Compound & Space group & Functional & Atomic volume [A^3/atom] & observed \\
\hline
tetragonal MgNi3Pd4 & P4/mmm & r2SCAN & 13.4 & - \\
Tl4SnS3 & Cc & r2SCAN+rVV10 & 27.7 & Tl4SnS3 (P4/ncc): volume = 27.26 Å³/atom (diffraction) \\
monoclinic BaNi3Se4 & P2 & r2SCAN & 24.4 & - \\
RuV2O5 & Cc & r2SCAN+U & 10.2 & - \\
Hf12Re3Ir49 & I4/mmm & r2SCAN & 15.1 & - \\
rhombohedral Li2Co & R-3m & r2SCAN & 13.1 & - \\
monoclinic MgNiFeSnSe4 & Pc & r2SCAN+rVV10 & 21.6 & - \\
rhombohedral MnCoAl2 & R-3m & r2SCAN & 13.2 & - \\